{"formula": "rhombohedral SnSb3", "sg": "R-3m", "case": "aluminum-for-antimony substitution, on 1 of 24 sublattice sites", "xc": "vdW-DF-C09", "electronic DOS in a window of about ±0.4 eV centered on the Fermi energy [states/eV per atom]": 0.384}
{"formula": "tetragonal MgY3Pd4", "sg": "P4/mmm", "case": "neutral palladium-on-magnesium antisite defect, 32-atom supercell, referenced to the pure elements", "xc": "r2SCAN meta-GGA", "formation energy [eV]": 0.35}
{"formula": "rhombohedral Al7P2AsSb4", "sg": "R3m", "case": "silicon-for-antimony substitution (site 1 of 4), on 1 of 16 sublattice sites", "xc": "HSE06 hybrid DFT", "remark": "doubtful: it includes the strain energy of another functional's geometry", "substitution energy E_sub [eV]": 1.16}
{"formula": "hexagonal zinc metatitanate", "case": "(10-11) face, d_slab = 8.4 Å", "xc": "r2SCAN meta-GGA", "IP [eV]": 6.92}
{"formula": "tetragonal Mg2Y", "sg": "I4_1/amd", "xc": "r2SCAN+SOC", "electronic DOS in a window of about ±0.4 eV centered on the Fermi energy [states/eV per atom]": 0.841}
{"formula": "hexagonal Fe5Si3", "sg": "P6_3/mcm", "case": "iridium-for-silicon substitution, on 1 of 12 sublattice sites", "xc": "vdW-DF-cx", "remark": "doubtful: the cells may differ in a second way, such as a distortion that only some of them made, so their differences needn't come from the stated change", "electronic DOS in a window of about ±0.4 eV centered on the Fermi energy [states/eV per atom]": 0.878, "spin polarization around the Fermi energy [%]": -40.50, "total magnetization of the cell [μB]": 35.62, "maximum spin magnetic moment on a single atom [μB]": 2.580}
{"formula": "ZrRuIrAl", "sg": "F-43m", "xc": "HSEsol", "calculated lowest direct band-gap energy E_dir [eV]": 0.732, "reciprocal of the direction-averaged inverse hole effective mass [m_e]": 0.153}
{"formula": "trigonal In2CuAu3Sn3", "sg": "P3m1", "case": "zinc-for-indium substitution (4-fold site), on 1 of 8 sublattice sites", "xc": "MACE-MPA-0 (machine-learned potential)", "substitution energy E_sub [eV]": 0.08}
{"formula": "rhombohedral HgZn6S5Se2", "sg": "R3m", "case": "neutral zinc monovacancy (site 4 of 6), 42-atom supercell, referenced to the pure elements", "xc": "optB88-vdW", "remark": "doubtful: it includes the strain energy of another functional's geometry", "formation energy [eV]": 3.92}
{"formula": "zircon-type holmium orthovanadate", "case": "(100) face, d_slab = 3.6 Å", "lab value": "bulk HoVO4 (I41/amd): band gap 3.79 eV (optical absorption)", "xc": "HSE06 hybrid DFT", "calculated bandgap energy [eV]": 4.91}
{"formula": "Ta5MoN6", "sg": "P-6", "case": "neutral Ta vacancy (site 1 of 4), 36-atom cell, from the pure elements", "xc": "HSE06 hybrid DFT", "remark": "doubtful: it includes the strain energy of another functional's geometry", "formation energy [eV]": 3.48}
{"formula": "Y5NiSe4", "sg": "I4/m", "xc": "DFT (PBEsol)", "electronic DOS in a window of about ±0.2 eV centered on the Fermi energy [states/eV per atom]": 0.660, "isotropic shear modulus μ (Hill approximation) [GPa]": 42.60, "aggregate Young's modulus Y (VRH) [GPa]": 108.5, "elastic modulus C11 [GPa]": 158.4, "elastic modulus C12 [GPa]": 50.44, "elastic modulus C13 [GPa]": 29.91}
{"formula": "monoclinic La3NTeSe", "sg": "P2_1/m", "case": "(010) face, d_slab = 8.4 Å", "xc": "SCAN+rVV10", "work function φ [eV]": 2.90}
{"formula": "trigonal Ba3Ta2CrO9", "sg": "P-3m1", "xc": "OFR2", "electronic DOS in a window of about ±0.4 eV centered on the Fermi energy [states/eV per atom]": 0.144, "spin polarization around the Fermi energy [%]": -70.84, "maximum spin magnetic moment on a single atom [μB]": 2.366}
{"formula": "hexagonal HfRh6Si4", "sg": "P-6m2", "xc": "r2SCAN+rVV10", "electronic DOS in a window of about ±0.4 eV centered on the Fermi energy [states/eV per atom]": 0.380}
{"formula": "Ta3WSe8", "case": "neutral selenium monovacancy (site 3 of 4) in a sheet, supercell of 36 atoms", "xc": "HSE06 hybrid DFT", "electronic DOS in a window of about ±0.4 eV centered on the Fermi energy [states/eV per atom]": 0.257}